First-principles data

As measured, Al0.75Ga0.25N (alloy, wurtzite, P63mc) has a band gap of 5.25 eV (film, 300 K, deep-UV photoluminescence). According to GW (G0W0 from PBEsol), GaAl3N4 in P3m1 (on the lattice of InAl3N4) has a calculated VBM–CBM gap of 3.81 eV.
As measured, unstrained LiNbO3 (R3c) has a smallest direct gap of 3.9 eV (single crystal, 298 K, direct transition). At the PBE0@PBE level, rhombohedral lithium niobate in R3c (-2% uniaxial strain along [11-20]) shows a calculated Eg^dir of 6.108 eV.
According to r2SCAN+D4, NaCl-type lanthanum monosulfide (at 2 GPa) has an electronic density of states near the Fermi level (within about 0.2 eV) of 0.531 states/eV per atom and a mean Fermi speed of 7.468 10⁵ m/s.
According to optB88-vdW, K2PdBr3Cl in Amm2 has a calculated VBM–CBM gap of 0.91 eV.
At the DFT (PBE) level, Au5CoSn2 in Pmm2 (at 2.5 GPa) shows an atomic volume of 18.4 A^3/atom.
According to WC, a two-dimensional crystal of MnBiSbSe4 has an E_vac − E_CBM of 4.54 eV.
At the SevenNet-0 (machine-learned potential) level, In4P2AsSb in P-42m shows an incompressibility of 44 GPa.
According to RPBE, MnZnS2 in Cm (remark: doubtful) has a conduction-band effective mass of 1.21 mₑ.
At the DFT (PBEsol) level, IrPt3Si4 in Pm (-2.25% biaxial strain in the (001) plane) shows an electronic density of states near the Fermi level (within about 0.2 eV) of 0.239 states/eV per atom.
At the DFT (PBEsol) level, Cr2AgTe4 in Fd-3m (-1% biaxial strain in the (001) plane) shows a magnetic moment per atom of 0.78 μ_B/atom.
In the lab, LiCoPO4 (olivine, orthorhombic, Pnma) shows a saturation moment per atom of 0.5143 μB (along b, pulsed-field magnetization). According to DFT (PBE), LiCoPO4 in R-3 has a magnetic moment per atom of 0.43 μ_B/atom.
At the r2SCAN meta-GGA level, Mn4InAlB4 in Cmmm (no spin) (remark: doubtful: it includes the strain energy of another functional's geometry) shows an energy relative to the FM-initialized state of 22.19 meV per Mn atom.
At the HSE06@PBE level, AlB2N3 in Cm shows a calculated Eg^dir of 4.353 eV.
At the DFT (PBEsol) level, D023 ZrAl3 in I4/mmm (-1% biaxial strain in the (001) plane) shows a perpendicular strain ε⊥ along the (001) normal of 0.430 %.
In experiments on ZnS (F-43m), the electronic permittivity is 5.07 (zincblende) and the refractive index is 2.368 (β, cubic, single crystal, at 589 nm). In experiments on ZnS (wurtzite, P63mc), the size of the birefringence is 0.004 (single crystal, at 1400 nm). According to DFT (PBE), zinc-blende ZnS in F-43m has a direction-averaged optical dielectric constant of 5.923, a zero-frequency electronic refractive index (directional average) of 2.434 and an optical birefringence (extraordinary minus ordinary) of 0.000.
As measured, unstrained AgI (P63mc) has a band gap of 2.8 eV. According to DFT-LDA, rock-salt silver iodide (+1.6% biaxial strain in the (001) plane) has a calculated Eg^dir of 2.235 eV.
According to DFT (PBEsol), Mn2Cu2GeSb in Pmm2 (+2% biaxial strain in the (100) plane, other dimensions held) has an average nearest-neighbour interatomic distance of 2.553 Å, a shortest bond length from Cu to its first coordination sphere of 2.534 Å and a maximum distance from Cu to its first-shell neighbors of 2.826 Å.
According to HSE03, a two-dimensional crystal of SnGeSb4Te8 (remark: doubtful: the k-points may have missed a band edge, or a crossing of bands) has a calculated VBM–CBM gap of 0.68 eV.
According to SevenNet-0 (machine-learned potential), BaPb3 in Pm-3m (on the lattice of CaPb3) (remark: without LO-TO splitting) has a highest-frequency Γ mode without LO–TO splitting of 97 1/cm.
At the r2SCAN meta-GGA level, LaY5Al2O12 in Cm (+1.12% shear strain between [001] and [010]) shows an average nearest-neighbour interatomic distance of 1.994 Å, a shortest bond length from Al to its first coordination sphere of 1.760 Å and a maximum distance from Al to its first-shell neighbors of 1.781 Å.
According to DFT (PBEsol), La2TiFeO6 in R-3 has an electronic density of states near the Fermi level (within about 0.2 eV) of 0.339 states/eV per atom, a spin polarization near the Fermi level of -100 % and a largest atomic spin magnetic moment of 3.542 μ_B.
At the WC level, PdNi6Cu2Sn3 in P-3m1 (at 1.5 GPa) shows an electronic density of states near the Fermi level (within about 0.4 eV) of 0.556 states/eV per atom.
At the r2SCAN meta-GGA level, Y6ScInN8 in C2/m (+3% uniaxial strain along [100]) shows a maximum distance from Y to its first-shell neighbors of 2.474 Å and a mean ε_trans of -0.537 %.
At the DFT (PBE) level, Pb2TiSnO6 in Pmm2 (+0.5% biaxial strain in the (001) plane) shows an a-axis lattice constant of 4.054 Å, a unit cell dimension b of 8.043 Å, a c lattice constant of 4.239 Å, a volumetric mass density of 8.134 g/cc, an average nearest-neighbour interatomic distance of 2.068 Å and a shortest bond length from Sn to its first coordination sphere of 2.031 Å.
According to r2SCAN meta-GGA, Ge2ZrSnO6 in I4mm (at 6 GPa) has an a-axis lattice constant of 5.633 Å, a c lattice constant of 8.238 Å, a volumetric mass density of 5.733 g/cc, an average nearest-neighbour interatomic distance of 2.035 Å and a mean Zr-site bond distance (CN = 6) of 2.064 Å.
According to PBE0, Mn2SeSO8 in Amm2 (spins ferromagnetic) has a magnetic moment per atom of 0.83 μ_B/atom.
According to B3LYP, Mo2SSe3 in P-3m1 (P-3m1 order with 5% unlike pairs) (remark: doubtful: it includes the strain energy of another functional's geometry) has a total-energy difference E − E(ordered P3m1) of 0.388 meV atom⁻¹.
At the DFT-LDA level, titanium phosphide in P63/mmc (remark: doubtful) shows an atomic volume of 15.0 A^3/atom.
At the DFT (PBE) level, BC2N in Pmm2 (-1.5% biaxial strain in the (100) plane) shows an atomic volume of 5.8 A^3/atom.
At the revPBE level, lead zirconate in Pm-3m (on the lattice of PbTiO3) shows a calculated VBM–CBM gap of 2.51 eV.
According to PET-OMAD-S (machine-learned potential), CdSiAs2 in Aem2 has a Voigt–Reuss–Hill shear modulus of 27.45 GPa, a Young's modulus (Voigt–Reuss–Hill average) of 71.81 GPa, a Voigt-Reuss-Hill Poisson ratio ν_VRH of 0.308, a longitudinal sound velocity vl (polycrystalline) of 4.434 km s⁻¹, a speed of sound (shear waves, polycrystal) of 2.335 km s⁻¹ and a Debye temperature from elastic constants of 269.7 K.
According to DFT (PBE), TaVS5 in Pmm2 (at 6 GPa) (remark: doubtful) has an atomic volume of 20.2 A^3/atom.